Simulation summary

[DFT-PBEsol] AgAlAs2P2 (space group C2, #5), under 1.5 GPa pressure (remark: doubtful): average electronic part of the relative permittivity = 15.67, directionally averaged long-wavelength refractive index = 3.959
[DFT-HSE06] AlOCl, freestanding sheet: CBM depth below vacuum = 1.41 eV
[PET-OMat-S (machine-learned potential)] Al3AsBi2 (space group P3m1, #156), fixed Al3AsSb2 cell (remark: without LO-TO splitting): ω_max(Γ) = 363 1/cm
[DFT (LDA)] AlNbO4 (space group Cmmm), +3% uniaxial strain along [001] (remark: without LO-TO splitting): ω_max(Γ) = 835 1/cm
[DFT-PBE] PdTaNbS6, sheet, +6% uniaxial strain along a shortest lattice vector: in-plane transverse strain = -0.809 %
[DFT-PBE] BaSb2O6 (space group P-31m): cell volume per atom = 16.3 Å3/atom; vs lab value: volume 15.59 Å³/atom (294 K, diffraction)
[rev-vdW-DF2] WMoSi4 (space group C2/m, #12), ε_[100] = +2%, uniaxial (remark: doubtful: the average over energy may be far from the value at the Fermi level itself, and can even change the other way): density of electronic states g(E) within roughly 0.2 eV on either side of the Fermi level = 0.101 states/eV per atom
[DFT-PBE] TiO2 (space group Pnma, #62): lowest zone-centre optic mode frequency (negative when imaginary) = 30.11 1/cm, average electronic part of the relative permittivity = 4.351, directionally averaged long-wavelength refractive index = 2.086; vs lab value: TiO2 (phase not stated): refractive index 2.71 (polymorph); TiO2 (rutile, P42/mnm): electronic permittivity 7.33 (low temperature)